HSE06+D3 gives CsGaSi₂As₄ (space group I-4m2) a theoretical VBM–CBM gap of 0.00 eV.
HSE06 predicts that RbLiMg2I6 (space group P-31m) has a theoretical VBM–CBM gap of 4.60 eV.
r2SCANh gives Ca₁₆AuTi₁₅O₄₆(O₂) (space group P1) a theoretical VBM–CBM gap of 1.67 eV.
G0W0 with spin-orbit coupling gives Mg₇Cd₃Zn₂As₈ (space group Pmm2) a theoretical VBM–CBM gap of 1.22 eV.
r2SCAN gives Ta3NbNi2 (space group Cmmm) a theoretical VBM–CBM gap of 0.00 eV.
HSE06 predicts that Li7CuHf4O12 (space group P2) has a theoretical VBM–CBM gap of 3.90 eV.
r2SCANh predicts that Be19Sn3Ge20P38 (space group P2) has a theoretical VBM–CBM gap of 1.17 eV.
HSE06 predicts that Na2Ba2HgPo2Te (space group R-3m) has a theoretical VBM–CBM gap of 1.65 eV.
HSE06 predicts that Ta2Te3 (space group C2/m) has a theoretical VBM–CBM gap of 0.00 eV.
HSE06 predicts that NiInAlBr6 (space group P21/m) has a theoretical VBM–CBM gap of 3.01 eV.
HSE06 predicts that Be₂SiS₂Cl₄ (space group Ibam) has a theoretical VBM–CBM gap of 4.60 eV.
r2SCAN gives Zr3Co39Ga38 (space group P4) a theoretical VBM–CBM gap of 0.00 eV.
HSE06 gives Cs₆Ag₃MnTa₂Te₁₂ (space group Fddd) a theoretical VBM–CBM gap of 0.57 eV.
HSE06 gives RbSc₃Ta₂W₂O₁₆ (space group C2/m) a theoretical VBM–CBM gap of 4.46 eV.
HSE06 gives NaSr₄GdAg₆(AsO₄)₆ (space group P1) a theoretical VBM–CBM gap of 3.08 eV.
r2SCAN+rVV10 predicts that Cu₂Cd₂Zn₅GeS₁₀ (space group Pmm2) has a theoretical VBM–CBM gap of 0.23 eV.
HSE06 gives BC₉N₂ (space group Pm) a theoretical VBM–CBM gap of 0.00 eV.
evGW0 predicts that YScS₃ (space group Cmcm) has a theoretical VBM–CBM gap of 1.88 eV.
HSE06 gives Cs₂Li₃WAs₃Se (space group Pc) a theoretical VBM–CBM gap of 1.15 eV.
HSE06 gives Te3SO12 (space group P-1) a theoretical VBM–CBM gap of 2.01 eV.
r2SCAN predicts that Ta₂WAu (space group Fm-3m) has a theoretical VBM–CBM gap of 0.00 eV.
HSE06 with spin-orbit coupling gives Li₃Ag₁₄GaBr₁₈ (space group P31m) a theoretical VBM–CBM gap of 1.99 eV.
HSE06 gives Cs₂NaGdHF₅ (space group I4mm) a theoretical VBM–CBM gap of 5.72 eV.
r2SCAN+D4 gives tantalum triselenide (space group P2₁/m) a theoretical VBM–CBM gap of 0.00 eV.
HSE06 gives Lu₂Sc₂C₃ (space group I2₁3) a theoretical VBM–CBM gap of 1.09 eV.
HSE06 predicts that pyrochlore yttrium dititanate has a theoretical VBM–CBM gap of 4.55 eV.
HSE06 predicts that YZnAsO (space group P4/nmm) has a theoretical VBM–CBM gap of 1.81 eV. Experimentally, it has a band gap of 1.9 eV (optical).
an optimally tuned hybrid with spin-orbit coupling gives K₂ZrO₂(O₂) (space group P-1) a theoretical VBM–CBM gap of 7.31 eV.
LDA predicts that V₄Pd₂C₃ (space group P-3m1) has a theoretical VBM–CBM gap of 0.00 eV.
HSE06 predicts that Lu6WO12 (space group R-3) has a theoretical VBM–CBM gap of 4.50 eV.
HSE06 predicts that calcium oxide (space group P4/mmm) has a theoretical VBM–CBM gap of 4.14 eV. When CaO (Fm-3m) is measured, the band gap is 7.0 eV.
PBEsol gives BaSO4 (space group Pnma) a theoretical VBM–CBM gap of 6.20 eV.